Calculated properties

Task: estimate the PET-OMat-S (machine-learned potential) result for Li$_2$GeWS$_6$ [R3, no. 146] (remark: without LO-TO splitting).
Answer: top optical phonon 423 cm⁻¹

Q: What does PBE give for MgCdTe$_2$ [P3m1, no. 156] (remark: without LO-TO splitting)?
A: The top optical phonon is 236 cm⁻¹.

Task: estimate the PET-OMAD-S (machine-learned potential) result for Sn5As3 [R3m] (remark: without LO-TO splitting).
Answer: top optical phonon 175 cm⁻¹

Task: estimate the r²SCAN result for marcasite-type RuAs2 [Pnnm] (remark: without LO-TO splitting).
Answer: top optical phonon 303 cm⁻¹

Q: What does PET-MAD-S 1.6 (machine-learned potential) give for MoRuN$_2$ [R$\bar{3}$m, no. 166] (remark: without LO-TO splitting)?
A: The top optical phonon is 731 cm⁻¹.

Task: estimate the PET-OMat-S+D3(BJ) (machine-learned potential) result for MoSSe [P6$_3$mc, no. 186] (uniaxial strain ε = -0.8% along [1$\bar{1}$00]) (remark: without LO-TO splitting).
Answer: top optical phonon 439 cm⁻¹
As measured, MoSSe (Janus 2H-type monolayer, P3m1) has a highest zone-centre phonon of 444 cm⁻¹ (monolayer, 10 K, Raman).

Q: What does SevenNet-0 (machine-learned potential) give for ZrHfN$_2$ [P$\bar{3}$m1, no. 164] (remark: without LO-TO splitting)?
A: The top optical phonon is 622 cm⁻¹.

Q: What does PET-OMat-S+D3(BJ) (machine-learned potential) give for AlGa$_2$SbAs$_2$ [P3m1, no. 156] (under uniaxial strain of -3% in the [11$\bar{2}$0] direction, other dimensions fixed) (remark: without LO-TO splitting)?
A: The top optical phonon is 373 cm⁻¹.

Task: estimate the PBE result for Ti$_3$Hf [P4/mmm, no. 123] (remark: without LO-TO splitting).
Answer: top optical phonon 217 cm⁻¹

Q: What does rigid-ion Morse (force field) give for Mg2TiO4 [P-3m1] (on the lattice of Mg2SiO4) (remark: without LO-TO splitting)?
A: The top optical phonon is 927 cm⁻¹.
In the lab, unstrained Mg2TiO4 (alloy, Fd-3m) shows a highest zone-centre phonon of 728 cm⁻¹ (Raman spectroscopy).

Q: What does r²SCAN give for Pt2AgZn [P4/mmm] (remark: without LO-TO splitting)?
A: The top optical phonon is 214 cm⁻¹.

Q: What does MACE-MPA-0 (machine-learned potential) give for Ti$_4$SiGe$_3$ [Cm, no. 8] (remark: without LO-TO splitting)?
A: The top optical phonon is 318 cm⁻¹.

Task: estimate the PBE result for SnO2 [P42/nmc] (at 2 GPa) (remark: without LO-TO splitting).
Answer: top optical phonon 698 cm⁻¹
Experimentally, SnO2 (rutile, P42/mnm) at ambient pressure has a highest zone-centre phonon of 777 cm⁻¹ (single crystal, B2g mode).

Task: estimate the PBE result for a sheet of NbS2 (+3% biaxial strain in its plane) (remark: without LO-TO splitting).
Answer: top optical phonon 364 cm⁻¹

Task: estimate the PBE+D3 result for KNa2AgO2 [I4mm] (remark: without LO-TO splitting).
Answer: top optical phonon 518 cm⁻¹

Task: estimate the SevenNet-0 (machine-learned potential) result for BiCdK [P4/nmm, no. 129] (remark: without LO-TO splitting).
Answer: top optical phonon 101 cm⁻¹

Task: estimate the PBE result for Zn$_2$SeTe [P3m1, no. 156] (strained +1.5% in shear between [11$\bar{2}$0] and [1$\bar{1}$00]) (remark: without LO-TO splitting).
Answer: top optical phonon 197 cm⁻¹

Q: What does GFN1-xTB (tight binding) give for Ge$_3$Si [C2/m, no. 12] (+1.6% biaxial strain parallel to (100), zero out-of-plane strain) (remark: without LO-TO splitting)?
A: The top optical phonon is 351 cm⁻¹.

Task: estimate the WC result for HgNa$_4$As$_2$ [R$\bar{3}$m, no. 166] (remark: without LO-TO splitting).
Answer: top optical phonon 248 cm⁻¹

Task: estimate the PBE+D3(BJ) result for zinc-blende CdTe [F-43m] (+3.6% uniaxial strain along [001]) (remark: without LO-TO splitting).
Answer: top optical phonon 143 cm⁻¹
In the lab, unstrained CdTe (F-43m) shows a highest zone-centre phonon of 141 cm⁻¹ (Raman scattering).

Task: estimate the PET-MAD-S 1.6 (machine-learned potential) result for HfSrAs$_6$ [Cm, no. 8] (remark: without LO-TO splitting).
Answer: top optical phonon 258 cm⁻¹

Q: What does GFN1-xTB (tight binding) give for hcp copper [P6$_3$/mmc, no. 194] (uniaxial strain ε = +2% along [11$\bar{2}$0]) (remark: without LO-TO splitting)?
A: The top optical phonon is 149 cm⁻¹.

Task: estimate the PBEsol result for NaGe2 [P-3m1] (remark: without LO-TO splitting).
Answer: top optical phonon 245 cm⁻¹

Task: estimate the PET-OMAD-S (machine-learned potential) result for W2TeO9 [Cmmm] (remark: without LO-TO splitting).
Answer: top optical phonon 952 cm⁻¹

Task: estimate the WC result for HfMgSi [P6$_3$/mmc, no. 194] (remark: without LO-TO splitting).
Answer: top optical phonon 394 cm⁻¹

Q: What does PBE give for InLu$_3$S$_4$ [Pm$\bar{3}$m, no. 221] (remark: without LO-TO splitting)?
A: The top optical phonon is 244 cm⁻¹.

Q: What does PBE give for CdZnSSe [P3m1] (+2.4% biaxial strain in the (0001) plane, other dimensions held) (remark: without LO-TO splitting)?
A: The top optical phonon is 265 cm⁻¹.

Task: estimate the PET-MAD-S 1.6 (machine-learned potential) result for InSc$_5$N$_6$ [C2/m, no. 12] (remark: without LO-TO splitting).
Answer: top optical phonon 620 cm⁻¹

Q: What does PET-OMat-S (machine-learned potential) give for Sn2WReS8 [Pmm2] (remark: without LO-TO splitting)?
A: The top optical phonon is 449 cm⁻¹.

Q: What does PBE give for rock-salt LiCl [Fm-3m] (-1% uniaxial strain along [111]) (remark: without LO-TO splitting)?
A: The top optical phonon is 183 cm⁻¹.
Experiment gives LiCl (Fm-3m) a highest zone-centre phonon of 201 cm⁻¹ (film, far-infrared transmission).

Task: estimate the PET-OMAD-S+D3(BJ) (machine-learned potential) result for PbSi$_5$C$_6$ [P31m, no. 157] (remark: without LO-TO splitting).
Answer: top optical phonon 888 cm⁻¹

Q: What does PET-OMat-S (machine-learned potential) give for PtInAl [F-43m] (remark: without LO-TO splitting)?
A: The top optical phonon is 199 cm⁻¹.